Computed values

Crystal	Symmetry	System	experiment	Method	Remark	Result
intermetallic TaNb$_{3}$Au$_{8}$	#71	-	-	r²SCAN	-	formation energy -0.14 eV/atom
intermetallic Ru$_{7}$Rh$_{2}$Ni	#156	under biaxial strain of -3% in the (0001) plane	-	HISS	-	average DOS within approximately ±0.2 eV of the Fermi level 0.605 states/eV per atom; strain energy 56.92 meV atom⁻¹; average of the two in-plane principal stresses (tension taken as positive) -25.58 GPa
stannite Cu$_{2}$CdSnSe$_{4}$	#121	-3% uniaxial strain parallel to [100]	unstrained Cu2CdSnSe4 (I-42m): volume 24.26 Å³/atom (diffraction)	SevenNet-l3i5 (machine-learned potential)	-	average volume per atom 25.2 A^3/atom
intermetallic FeRh$_{2}$Al	#123	parallel magnetic moments	-	GAM	-	average volume per atom 13.7 A^3/atom
Mg$_{6}$GeO$_{8}$	#225	under biaxial strain of +1.6% in the (001) plane	-	LDA	-	calculated bandgap 4.17 eV
Sc2Sb2STe5	-	sheet	-	PBEsol	doubtful	CBM depth below vacuum 4.29 eV
Sn$_{4}$Se$_{5}$ (tin selenide)	#87	[100]–[001] shear strain: +3%	-	r²SCAN	-	mean nearest-neighbour distance 2.807 Å; min. Sn–1NN distance 2.801 Å; longest Sn–neighbour distance in the first coordination sphere 3.003 Å
In3GaSb4	I212121	-	-	TM	doubtful: it includes the strain energy of another functional's geometry	formation energy -0.03 eV/atom
Ge$_{3}$Si$_{3}$C$_{2}$	#6	-	-	AM05	-	average DOS within approximately ±0.2 eV of the Fermi level 0.162 states/eV per atom
Y2OsNiGe4	Amm2	-	-	PBEsol	-	mass per unit volume 8.177 g/cm3; mean nearest-neighbour distance 2.523 Å; unit cell dimension a 4.233 Å; unit-cell edge length b 4.091 Å; lattice parameter c 16.82 Å; avg. NN distance at the Os site (5 neighbors) 2.447 Å
CsLaSTe	#160	under biaxial strain of -3.6% in the (0001) plane	-	N12	-	average volume per atom 35.0 A^3/atom
Ba$_{2}$TiSnO$_{6}$ (barium titanium tin oxide)	#123	-	-	WC	doubtful	hole effective mass (harmonic mean over directions) 1.074 mₑ
Co2Pt	P-3m1	+2% biaxial strain in the (0001) plane, other dimensions held	-	MACE-MPA-0 (machine-learned potential)	-	strain energy 16.93 meV atom⁻¹; average of the two in-plane principal stresses (tension taken as positive) 9.861 GPa
HfZrIr$_{6}$B (hafnium zirconium iridium boride)	#216	-	-	rSCAN	-	average DOS within approximately ±0.2 eV of the Fermi level 0.372 states/eV per atom
YSi2	P6/mmm	-1% uniaxial strain along [0001]	unstrained YSi2 (phase not stated): band gap 0 eV (metallic, no gap)	r²SCAN	-	calculated bandgap 0.00 eV
SrMgO2	Cmcm	-	-	LDA+U	-	conduction-band effective mass 0.35 mₑ
BaLa$_{2}$FeO$_{6}$ (barium lanthanum iron oxide)	#148	-	-	PBEsol	-	magnetization M 0.20 Bohr magnetons per atom
KBaTa$_{2}$O$_{6}$ (potassium barium tantalum oxide)	#225	-	-	MACE-MPA-0 (machine-learned potential)	-	min. optical phonon freq. at Γ (imag. as negative) 112.4 1/cm
BaSrScTiO$_{6}$	#216	-	-	r²SCAN	-	average DOS within approximately ±0.2 eV of the Fermi level 0.600 states/eV per atom; G$_{H}$ 88.22 GPa; Young's modulus (Voigt–Reuss–Hill average) 222.5 GPa; elastic stiffness coefficient c$_{11}$ 290.9 GPa; elastic stiffness coefficient c$_{12}$ 87.29 GPa; elastic stiffness coefficient c$_{44}$ 80.18 GPa
IrCuAl6	P-6m2	-	-	WC	-	average DOS within approximately ±0.2 eV of the Fermi level 0.333 states/eV per atom
intermetallic LaPd$_{3}$Ni$_{2}$	#191	-	-	N12-SX	-	calculated bandgap 0.00 eV
intermetallic PdAu$_{6}$In$_{2}$	#12	-	-	r²SCAN	-	unit cell dimension a 9.676 Å; unit-cell edge length b 4.154 Å; lattice parameter c 8.672 Å; mass per unit volume 15.61 g/cm3; mean nearest-neighbour distance 2.860 Å; lattice parameter β (conventional cell) 112.2 °
WO2	Pbcn	on the lattice of SnO2	-	LDA	-	average DOS within approximately ±0.4 eV of the Fermi level 0.467 states/eV per atom
intermetallic ZrNbMn$_{2}$	#123	-	-	PBEsol	-	formation energy -0.12 eV/atom